Calculations on Sr2HfRuO6 (I4/m) (-2% biaxial strain in the (100) plane) with PBEsol yield a calculated E_gap of 0.00 eV.
With HSE06@PBE, we obtain for CsCl-type CsI (at a pressure of 1.5 GPa) a calculated E_gap of 4.97 eV. Measurements on CsI (Pm-3m) at ambient pressure find a band gap of 6.2 eV.
With PBE, we obtain for Sn3S4Se2 (P-3m1, trigonal) a calculated E_gap of 0.79 eV.
With LDA, we obtain for Hf2GeSiO8 (I-4, tetragonal) (biaxially strained by +3% in the (110) plane) a calculated E_gap of 4.02 eV.
With PBE+D3, we obtain for MgHgZnTe3 (P3m1, trigonal) (biaxially strained by -4.5% in the (0001) plane) a calculated E_gap of 0.48 eV.
With optB88-vdW, we obtain for CoSn (P6_3/mmc, hexagonal) a calculated E_gap of 0.00 eV. In the lab, CoSn (P6/mmm) shows a band gap of 0 eV (metallic, no gap).
With PBE, we obtain for ordered Sc0.25Ga0.75N (P-6m2, hexagonal) (at a pressure of 6 GPa) a calculated E_gap of 1.18 eV.
Calculations on PbSrZrSnO6 (P4/mmm, tetragonal) with mBJ yield a calculated E_gap of 3.44 eV.
With GW (G0W0@PBE), we obtain for 2H-WSSe (+1.5% shear, axes [1-100] and [11-20]) a calculated E_gap of 1.20 eV. Experiment gives WSSe (P3m1) an optical gap of 1.9 eV (film, 1 layer, 0 K, photoluminescence).
Calculations on PbGePBr (Pmn2_1, orthorhombic) (biaxially strained by +1% in the (010) plane) with HSE06@PBE yield a calculated E_gap of 0.96 eV.
With PBEsol, we obtain for Ti5C2N3 (R-3m, rhombohedral) (+2% biaxial strain in (0001), no Poisson relaxation) a calculated E_gap of 0.00 eV.
Calculations on Al2PAs (R3m) (-1.5% uniaxial strain along [0001]) with HSE06@PBE yield a calculated E_gap of 2.12 eV.
Calculations on ordered W0.5Mo0.5Te2 (C2/m, monoclinic) (-1.6% [001] uniaxial strain) with PBE yield a calculated E_gap of 0.88 eV.
With PBE, we obtain for AuCu2 (I4/mmm, tetragonal) (+1% strain along [110], no Poisson relaxation) a calculated E_gap of 0.00 eV.
Calculations on Ge2SiC (P-6m2, hexagonal) (at a pressure of 1.5 GPa) with r2SCAN+D3(BJ) yield a calculated E_gap of 0.00 eV.
With LDA (VWN), we obtain for InTe (P-6m2) (remark: doubtful: the gap is so narrow that the bands may be crossed or inverted) a calculated E_gap of 0.06 eV. In experiments on InTe (tetragonal TlSe-type, I4/mcm), the band gap is 0.4 eV (77 K, scanning tunnelling spectroscopy).